Calculated properties

PET-OMat-S (machine-learned potential) run on ordered Ga₀.₆Al₀.₄N (space group No. 119) finished: lowest optical phonon at the zone centre (negative if imaginary) = 135.5 cm⁻¹
DFT-LDA run on Cd2 Hg1 S1 Te2 (space group No. 44) finished: bulk modulus = 51 GPa
HSE06 hybrid DFT run on Ag1 Au4 In1 (space group No. 12), +1.6% uniaxial strain along [001], other dimensions held finished: calculated band gap = 0.00 eV
HSE12 run on ZrVCu2Ge4 (space group P4mm) finished: calculated band gap = 0.00 eV
PET-OMAD-S (machine-learned potential) run on Rh1 Ta2 Zr2 (space group No. 139) finished: bulk modulus = 148 GPa
HSE06 hybrid DFT run on Bi1 Cs2 Rb1 (space group No. 225) finished: formation energy = -0.33 eV per atom
MACE-MPA-0 (machine-learned potential) run on Ga1 K1 S4 Si1 (space group No. 82) finished: shear modulus (Hill average) = 14.85 GPa, Young's modulus (Hill average) = 37.26 GPa, elastic constant C11 = 54.19 GPa, elastic constant C12 = 12.31 GPa, elastic constant C13 = 16.34 GPa, elastic constant C33 = 33.39 GPa
DD-r²SCANH run on MgNa2SnS4 (space group I-4) finished: calculated band gap = 4.65 eV
DFT (PBEsol) run on Ag2PbTiS2Se2 (space group C2) (remark: without LO-TO splitting) finished: highest zone-center phonon = 396 cm⁻¹
DFT (PBEsol) run on stannite Cu2ZnSiTe4 (space group I-42m), +1.5% uniaxial strain along [110] (remark: doubtful: the gap is so narrow that the bands may be crossed or inverted) finished: calculated band gap = 0.09 eV; vs experimental value: unstrained Cu2ZnSiTe4 (tetragonal, I-42m): band gap = 1.47 eV
vdW-DF2 run on As1 Pd1 Sr1 (space group No. 63) (remark: doubtful) finished: density of states within about 0.4 eV of the Fermi level = 0.727 states/eV per atom
PET-OMAD-S+D3(BJ) (machine-learned potential) run on As1 Bi2 Sb1 Se2 Te4 (space group No. 6) finished: shear modulus (Hill average) = 21.79 GPa, Young's modulus (Hill average) = 56.74 GPa, highest zone-centre vibration of the computed cell = 175.9 cm⁻¹, Poisson's ratio (Hill average) = 0.302
HSE06 hybrid DFT run on Sc3Pb (space group P63/mmc) finished: lowest optical phonon at the zone centre (negative if imaginary) = 78.73 cm⁻¹
r²SCAN+rVV10 run on Bi1 I1 O2 Sn1 (space group No. 107) finished: electron effective mass = 0.26 electron masses
PET-OMat-S (machine-learned potential) run on corundum-type gallium(III) oxide, +3% uniaxial strain along [1-100] finished: volume = 10.2 Å³ per atom; vs experimental value: unstrained Ga2O3 (C2/m): volume = 10.44 Å³/atom (273 K, diffraction)
PBEsol on HSE06 bands + spin-orbit coupling run on Al1 B2 In1 N4 (space group No. 6) finished: electron mobility at 300 K (mean over directions) = 137.7 cm²/(V s)